Calculated properties

monoclinic ordered ZnSe₀.₅S₀.₂₅Te₀.₂₅ (Pm), -0.75% (010) biaxial strain | Stillinger-Weber (force field) | atomic volume: 23.4 A^3/atom
orthorhombic ordered Hf₀.₅Zr₀.₂₅Ti₀.₂₅O₂ (Pmm2) | SevenNet-0 (machine-learned potential) | atomic volume: 11.1 A^3/atom
cubic VN (Fm3̄m), pressure: 9 GPa | GFN1-xTB (tight binding) | polycrystalline longitudinal elastic wave velocity vl: 6.098 km s⁻¹ | speed of sound (shear waves, polycrystal): 2.761 km s⁻¹ | Debye characteristic temperature from elastic data: 465.4 K; vs measured: VN (NaCl type, Fm-3m) at ambient pressure: Debye temperature = 527 K (298 K, diffraction, X-ray Debye-Waller factors)
orthorhombic Au₂AgSn (Amm2) | MACE-MPA-0 (machine-learned potential) | formation energy from the elements: -0.07 eV atom⁻¹
CuPt-ordered Ga₀.₅Al₀.₅As | GGA-PBEsol | lowest Γ-point phonon frequency excluding acoustic modes (imaginary reported as negative): 63.08 cm^-1
monoclinic CO₂ (C2/c) | GGA-PBE | average C-site bond length (4 nearest neighbors): 1.396 Å
rhombohedral ordered CuBr₀.₅I₀.₅ (R3m) | r²SCAN+rVV10 | electron band mass: 0.19 m_0
monoclinic ordered Mg₀.₅Zn₀.₅SiO₃ (C2/c), +1.5% shear deformation between [100] and [010] | MACE-MPA-0+D3(BJ) (machine-learned potential) | E(ε) − E(0): 0.484 meV atom⁻¹ | shearing stress: 0.932 GPa
VNbC2 (P4/mmm), on the lattice of TaNbC2 | PET-MAD-S 1.6 (machine-learned potential) | bulk elastic modulus: 230 GPa
rhombohedral TiBiSc₂O₆ (R32) | DFT-LDA | maximum site-projected spin moment: 0.072 Bohr magnetons
γ-CuBr (F-43m), started as zinc blende | PBE+D3(BJ) | atomic volume: 22.5 A^3/atom; vs measured: volume = 23.03 Å³/atom (diffraction)
HfCoNiSi2 (I-4m2), -1.5% uniaxial strain along [001] | MACE-MPA-0 (machine-learned potential) | E(ε) − E(0): 1.658 meV atom⁻¹ | uniaxial normal stress (compression negative): -2.591 GPa
hexagonal MnMoN₂ (P6̄m2), -1% (112̄0) biaxial strain | GGA-PBEsol | out-of-plane strain normal to (112̄0): 0.630 %
tetragonal AuO₂ (P4₂/mnm) | PBE+D3(BJ) (remark: doubtful) | formation energy from the elements: 0.16 eV atom⁻¹
ThTe₂I₂, two-dimensional crystal | HSE06 hybrid DFT | theoretical band gap Eg: 2.24 eV
rhombohedral LiAlPCl (R3m) | GGA-PBEsol | density of states within about 0.2 eV of the Fermi energy: 0.445 states/eV per atom | ⟨vF⟩: 2.203 10⁵ m/s